Simulation summary

Ti<sub>4</sub>PtZn(101) (space group P4/mmm) (slab thickness = 8.9 Å) was studied in r2SCAN meta-GGA, where its WF equals 3.17 eV.
A lutetium-on-tantalum substitution (Lu<sub>Ta</sub>) in wolframite indium tantalate (space group P2/c) (1 out of 4) was studied in r2SCAN meta-GGA, where its energy of substitution equals 4.33 eV.
Within GGA-PBEsol, MnFeSi(10-10) (space group P-62m) (slab thickness = 16.4 Å) is found to have a calculated band gap E<sub>g</sub> of 0.00 eV.
A neutral vacancy on the sodium sublattice (V<sub>Na</sub>) (site 1 of 2) in ordered Na<sub>0.75</sub>Li<sub>0.25</sub>I (space group Cmmm) (32-atom supercell, elemental reference states) was studied in TPSS (remark: doubtful: it includes the strain energy of another functional's geometry), where its E<sub>form</sub> equals 3.56 eV.
ordered In<sub>0.6</sub>Al<sub>0.4</sub>P (space group C2/m) was studied in r2SCAN meta-GGA, where its lowest zone-center optical phonon frequency (negative if imaginary) equals 67.54 cm^-1.
Within GGA-PBEsol, neutral antisite zirconium on the palladium sublattice (Zr<sub>Pd</sub>) (site 4 of 4) in Zr<sub>2</sub>Pd<sub>9</sub>Ge (space group P4/mmm) (24-atom supercell, elemental reference states) is found to have an E<sub>form</sub> of 0.43 eV.
A neutral vacancy on the niobium sublattice (V<sub>Nb</sub>) (site 1 of 2) in niobium monocarbide (space group P6<sub>3</sub>/mmc) (calculated in a cell of 48 atoms) was studied in rev-vdW-DF2, where its electronic density of states near the Fermi level (within about 0.4 eV) equals 0.343 states/eV per atom.
Y4N2STe2 (space group C2/m) was studied in r2SCAN meta-GGA, where its lattice parameter a equals 13.88 Å, its cell parameter along the b axis equals 4.022 Å, its cell length c equals 10.44 Å, its theoretical density equals 5.097 g/cc, its mean nearest-neighbor separation equals 2.439 Å and its β (conventional cell) equals 131.4 degrees.
SrB<sub>2</sub>C<sub>2</sub>(101) (space group I4/mcm) (slab thickness = 8.9 Å) was studied in r2SCAN meta-GGA, where its specific surface energy equals 1.23 J m-2.
Ge substituting for In in InTe (space group Fm-3m) (1 in 16) was studied in GGA-PBEsol, where its electronic density of states near the Fermi level (within about 0.4 eV) equals 0.420 states/eV per atom.
Within r2SCAN meta-GGA, a thin film exposing the (001) face of Pd<sub>2</sub>Te (~12 Å thick, outermost Pd replaced by Ni) is found to have a WF of 4.39 eV.
Within r2SCAN+D4, AgZn<sub>2</sub>GaS<sub>4</sub> (space group I-42m) (remark: doubtful: it includes the strain energy of another functional's geometry) is found to have an enthalpy of formation of -0.85 eV per atom.
Within r2SCAN meta-GGA, Fe<sub>2</sub>Pt<sub>2</sub>Pd<sub>5</sub>(010) (space group C2/m) (slab thickness = 3.8 Å) is found to have a specific surface energy of 1.88 J m-2.
A neutral vacancy on the nitrogen sublattice (V<sub>N</sub>) (site 1 of 3) in Hf<sub>6</sub>CN<sub>5</sub> (space group R-3) (calculated in a cell of 48 atoms) was studied in HISS, where its electronic density of states near the Fermi level (within about 0.4 eV) equals 0.166 states/eV per atom.
Bi<sub>5</sub>SbS<sub>2</sub>Te<sub>7</sub> (space group Cm) was studied in HSE06+D3(BJ), where its calculated band gap E<sub>g</sub> equals 0.97 eV.
ScSbTe(010) (space group Pnma) (slab thickness = 6.1 Å) was studied in GGA-PBEsol, where its WF equals 4.47 eV.
Within r2SCAN meta-GGA, Cd<sub>2</sub>ZnHg<sub>5</sub>S<sub>6</sub>Se<sub>2</sub> (space group P1) (remark: doubtful: it includes the strain energy of another functional's geometry) is found to have an enthalpy of mixing ΔH<sub>mix</sub> from the Cm end members CdZn<sub>3</sub>S<sub>3</sub>Se and CdHg<sub>3</sub>S<sub>3</sub>Se of 6.154 meV atom⁻¹.
Mg<sub>4</sub>Ag<sub>3</sub>Ge(11-20) (space group R-3m) (slab thickness = 4.7 Å) was studied in r2SCAN meta-GGA, where its specific surface energy equals 0.80 J m-2.
Within HSE06 hybrid DFT, ordered Ga<sub>0.875</sub>Al<sub>0.125</sub>P (space group Cm) is found to have a lattice parameter a of 13.01 Å, a cell parameter along the b axis of 3.854 Å, a cell length c of 13.35 Å and a β (conventional cell) of 99.85 degrees.
cesium hexachloroselenate(110) (space group Fm-3m) (slab thickness = 10.9 Å) was studied in optB88-vdW, where its IP equals 6.61 eV.
A nitrogen-on-oxygen substitution (N<sub>O</sub>) (site 1 of 2) in MgBi<sub>2</sub>O<sub>6</sub> (space group P4<sub>2</sub>/mnm) (1 out of 24) was studied in r2SCAN meta-GGA, where its lattice parameter a equals 4.863 Å, its cell length c equals 9.759 Å, its ⟨d<sub>NN</sub>⟩ (dopant site, 3-fold coordination) equals 2.173 Å and its relative change in mean atomic volume equals 0.798 %.
A tin-on-bismuth substitution (Sn<sub>Bi</sub>) in Pt<sub>5</sub>InBi (space group P4/mmm) (1 out of 4) was studied in optB88-vdW (remark: doubtful: it includes the strain energy of another functional's geometry), where its energy of substitution equals -1.06 eV.
Within r2SCAN meta-GGA, a germanium-on-aluminum substitution (Ge<sub>Al</sub>) (4-fold site) in PdAl<sub>4</sub>Si (space group R-3m) (1 out of 16) (remark: doubtful) is found to have an energy of substitution of 0.48 eV.
Within GGA-PBEsol, cesium graphite(10-10) (space group P6/mmm) (slab thickness = 8.6 Å) is found to have a mean nearest-neighbor separation of 1.609 Å, a height difference between the highest and lowest nuclei in the film of 9.121 Å and a shortest interatomic contact of 1.421 Å.
Co5GeSi4 (space group P4/m) was studied in GGA-PBEsol, where its C33 equals 344.5 GPa, its C44 equals 54.58 GPa, its Hill-averaged Poisson ratio equals 0.400, its polycrystalline longitudinal elastic wave velocity v<sub>l</sub> equals 5.886 km s⁻¹, its transverse acoustic velocity v<sub>T</sub> in polycrystalline form equals 2.399 km s⁻¹ and its θ<sub>D</sub> from elastic constants equals 365.9 K.
Neutral antisite gallium on the phosphorus sublattice (Ga<sub>P</sub>) (site 1 of 3) in In<sub>5</sub>GaP<sub>3</sub>As<sub>3</sub> (space group Cm) (36-atom supercell, elemental reference states) was studied in GGA-PBEsol (remark: doubtful), where its E<sub>form</sub> equals 1.95 eV.
Zr<sub>2</sub>IrPtCu<sub>2</sub>Al<sub>2</sub> (space group P-4m2) was studied in r2SCAN meta-GGA, where its cell volume per atom equals 15.7 Å³/atom.
Ti<sub>3</sub>W<sub>4</sub>(0001) (space group R-3m) (slab thickness = 19.0 Å) was studied in WC, where its electronic density of states near the Fermi level (within about 0.2 eV) equals 0.940 states/eV per atom.
Experiment gives undoped LiO (P63/mmc) an optical gap of 3.0 eV (powder, 295 K, UV/Vis diffuse reflectance). A zirconium-on-lithium substitution (Zr<sub>Li</sub>) (site 2 of 2) in hexagonal lithium peroxide (space group P6<sub>3</sub>/mmc) (1 out of 16) was studied in WC, where its calculated widest gap in the density of states around E<sub>F</sub> equals 2.242 eV and its calculated ε(lowest unoccupied) − ε(highest occupied) equals 0.000 eV.
HfTaNb<sub>2</sub>S<sub>8</sub> (space group C2/m) was studied in MS0 (remark: doubtful: it includes the strain energy of another functional's geometry), where its enthalpy of formation equals -1.16 eV per atom.
Within SevenNet-0 (machine-learned potential), a neutral vacancy on the sulfur sublattice (V<sub>S</sub>) in BaHSI (space group P6<sub>3</sub>mc) (32-atom supercell, elemental reference states) is found to have an E<sub>form</sub> of 2.05 eV.
YPd<sub>5</sub>Si (space group P4/mmm) was studied in r2SCAN+rVV10, where its electronic density of states near the Fermi level (within about 0.4 eV) equals 0.161 states/eV per atom.